DFT results

| formula | space group | system | functional | remark | result | lab value |
|---|---|---|---|---|---|---|
| Hf3MgN4(100) | Pm-3m, no. 221 | - | r2SCAN | - | specific surface energy 1.6 J/m2 | - |
| Zr2CN | Fd-3m, no. 227 | - | r2SCAN | - | bulk modulus B0 248 GPa | - |
| MoGaO3 | P63/mmc, no. 194 | temperature: 300, grain: 20 | r2SCAN+U | - | 4-phonon to total scattering rate ratio τ_4ph⁻¹/τ_tot⁻¹ for heat-carrying modes (phonon BTE, r2SCAN+U, 300 K) 8.1 %; phonon mean free path at 50% cumulative lattice thermal conductivity at room temperature (BTE, r2SCAN+U) 220.6 nm | - |
| ordered K0.5Na0.5NiO2 | P21/c, no. 14 | - | r2SCAN+U | the magnetic order is undecided | magnetic moment 0.0 Bohr magnetons per atom | - |
| PbSe3 | P21/m | - | HSE06 | - | calculated band-gap energy 0.5 eV | - |
| PtAg2O3 | C2/m, no. 12 | - | r2SCAN | - | mean atomic volume 14 Å^3/atom | - |
| MnZnSe2 | I-42d, no. 122 | - | HSE06 | - | calculated band-gap energy 2.9 eV | - |
| Ti2Hf3B8N | P-6m2, no. 187 | - | r2SCAN | - | D_calc 9.04 g/cc; ΔE vs. competing phases 58 meV/atom; cohesive energy Ec 7.06 eV/atom; D(EF) 0.11 per eV per atom | - |
| NbTa2N3 | P-62m, no. 189 | - | r2SCAN | - | D_calc 12.09 g/cc; ΔE vs. competing phases -7 meV/atom; cohesive energy Ec 7.48 eV/atom; D(EF) 0.10 per eV per atom | - |
| half-Heusler BiNiY(100) | - | no spin | r2SCAN | - | work function Φ 3.4 eV | - |
| NiFe | I41/amd, no. 141 | - | r2SCAN | - | magnetic moment 1.8 Bohr magnetons per atom | Fe0.5Ni0.5 (alloy, Fm-3m): saturation moment per atom = 1.69 μB (experimental value quoted from Swartzendruber et al.) |
| KHg | Pm-3m | - | r2SCAN+rVV10 | - | magnetic moment 0.0 Bohr magnetons per atom | - |
| Na2InAlSn4 | Cc | (111) surface | r2SCAN+rVV10 | may be polar | specific surface energy 0.7 J/m2 | - |
| VMgO2 | P4/mmm, no. 123 | temperature: 300 | r2SCAN+U | without scattering by spins | lattice thermal conductivity along the most conductive direction at room temperature (BTE, r2SCAN+U) 43.77 W/m·K; directionally averaged isotopically pure lattice thermal conductivity κ_lat at room temperature from the Boltzmann transport equation with r²SCAN+U 42.65 W/m·K; κph,a (300 K, r2SCAN+U BTE) 43.77 W/m·K; lattice thermal conductivity along the b axis at room temperature (BTE, r2SCAN+U) 43.77 W/m·K; lattice thermal conductivity along the c axis at room temperature (BTE, r2SCAN+U) 35.80 W/m·K | - |
| MnPo7O16 | C2, no. 5 | - | r2SCAN | - | E_form -1.2 eV/atom | - |
| P | Cmc21 | - | HSEsol | - | mean atomic volume 22 Å^3/atom | P (Cmce): volume = 19.03 Å³/atom (293 K, diffraction) |
| KHf4C2N4F13 | P-421m, no. 113 | - | r2SCAN | - | mean atomic volume 14 Å^3/atom | - |
| Ca6N2Te3 | R-3c | - | r2SCAN | - | r2SCAN electronic dielectric constant 6.00 | - |
| Ru3BaAs2 | P6/mmm, no. 191 | no spin | r2SCAN | - | mean atomic volume 18 Å^3/atom | - |
| AlYC | Cmcm, no. 63 | - | vdW-DF-cx | - | E_form -0.5 eV/atom | - |
| CuSi2N3 | Cmc21 | - | r2SCAN | - | bulk modulus B0 145 GPa | - |
| cubic indium phosphide | F-43m, no. 216 | - | r2SCAN | - | D_calc 4.70 g/cc; cohesive energy Ec 3.27 eV/atom | density = 4810 kg/m³ (zincblende, 298 K), cohesive energy = 3.48 eV per atom |
| WGd2O6 | P212121, no. 19 | - | r2SCAN | the magnetic order is undecided | highest magnetic moment on any atom 6.87 μB; μ0M 0.00 T; ferromagnetic stabilization energy relative to the lowest competing magnetic order -1 meV per magnetic atom | - |
| Al2InMg6Bi3Te6 | P31m, no. 157 | - | r2SCAN+rVV10 | - | D_calc 4.70 g/cc; ΔE vs. competing phases 40 meV/atom; cohesive energy Ec 3.08 eV/atom | - |
| Nb10Ta5Ba2O32 | R3, no. 146 | - | r2SCAN | - | highest magnetic moment on any atom 0.09 μB; μ0M 0.01 T; abs((N_↑ − N_↓)/(N_↑ + N_↓)) at EF 15 % | - |
| Mg5LiB10C2 | Amm2, no. 38 | - | r2SCAN | - | magnetic moment 0.0 Bohr magnetons per atom | - |
| VTiSiO6 | P42nm, no. 102 | - | r2SCAN+U | - | elastic shear modulus 145 GPa; Young's modulus (Y) 367 GPa | - |
| cesium metagermanate (Cs2GeO3) | Cmcm, no. 63 | - | r2SCAN0 | - | static dielectric constant 8 | - |
| Li2VO3 | C2/m | - | r2SCANh | - | calculated lowest direct bandgap 2.33 eV; D_calc 3.70 g/cc; ΔE vs. competing phases 31 meV/atom | - |
| Li2InAl | F-43m | - | r2SCAN | - | elastic shear modulus 32 GPa; Young's modulus (Y) 78 GPa | - |
| Mg2InB2 | P-6m2 | spin-orbit: if heavy | phonons alone in r2SCAN, at 300 K | - | resistivity due to phonon scattering at room temperature, calculated with the r2SCAN functional and any correction for spin-orbit interaction 8.58 μΩ cm; r2SCAN electron mean free path at room temperature, including any spin-orbit correction 22.2 nm | - |
| Ba6Hf5TiO18 | C2/m | - | r2SCAN | - | D_calc 7.97 g/cc; ΔE vs. competing phases 5 meV/atom; cohesive energy Ec 6.94 eV/atom | - |